DFT results

Formula	Space group	Case	Theory	Remark	Result	experiment
Li2TaNbO6	R-3	-	HSE06@PBE	-	computed band gap 4.72 eV	-
rhombohedral PbIn2ZrO6	R32	external pressure of 3 GPa	HSE06@PBE	-	computed direct band gap 3.477 eV	-
monoclinic YScAl4N6	Cm	biaxially strained by +1.5% in the (001) plane	r2SCAN	-	volume per atom 10.1 Å3/atom	-
orthorhombic ordered Ga0.6Al0.4Sb	Imm2	-	rSCAN	-	electron band mass 0.13 m₀	-
rhombohedral Cs4TiSnI12	R-3m	-	PBEsol	-	computed band gap 0.47 eV	-
HgFeAl4Se8	F-43m	+2.25% biaxial strain in the (001) plane	HSE06	-	computed band gap 1.87 eV	-
cubic ordered HgSe0.25S0.75	P-43m	-	LDA	-	volume per atom 25.6 Å3/atom	-
SnSi4C5	P3m1	-3.6% biaxial strain in the (0001) plane	PBEsol	-	volume per atom 10.8 Å3/atom	-
monoclinic Y2ScInN4	P2/m	-	PBEsol	-	ρ_calc 6.240 g/cm3; mean nearest-neighbour distance 2.329 Å; a-axis length 5.744 Å; length of lattice vector b 3.345 Å; cell parameter along the c axis 5.818 Å; β angle of the conventional unit cell 110.5 deg	-
orthorhombic In2Al2PBi3	Pmm2	strained +0.75% in shear between [001] and [100]	PBE0	-	computed band gap 0.00 eV	-
CdZnTe2	P3m1	-	PBE+D3(BJ)	-	reciprocal of the direction-averaged inverse hole effective mass 0.218 m₀	-
In2NAs	Cm	-	r2SCAN	-	formation energy -0.07 eV/atom	-
monoclinic BaEuNi4P4	C2/m	biaxially strained by -1.2% in the (100) plane	PBEsol	-	a-axis length 11.88 Å; length of lattice vector b 3.816 Å; cell parameter along the c axis 7.653 Å; ρ_calc 6.544 g/cm3; mean nearest-neighbour distance 2.394 Å; shortest bond length from P to its first coordination sphere 2.190 Å	-
trigonal Pt2NiCuAl5	P3m1	[0001] axis strained by +1.5%, remaining dimensions unchanged	PBEsol	doubtful	energy difference ΔE with respect to the unstrained lattice 1.780 meV atom⁻¹	-
Ti2InN MAX phase	-	external pressure of 6 GPa	PBEsol	-	a-axis length 3.014 Å; cell parameter along the c axis 13.75 Å; ρ_calc 6.894 g/cm3; mean nearest-neighbour distance 2.274 Å; shortest bond length from N to its first coordination sphere 2.062 Å; longest N–X distance (X = first-shell neighbor) 2.062 Å	Ti2InN (P63/mmc) at ambient pressure: a = 3.077, c = 14.021 Å (powder, X-ray diffraction), density 6.54 g/cm³ (theoretical density from lattice parameters)
orthorhombic CoPtPdNi	Pmmm	-	PBE	-	volume per atom 13.4 Å3/atom	-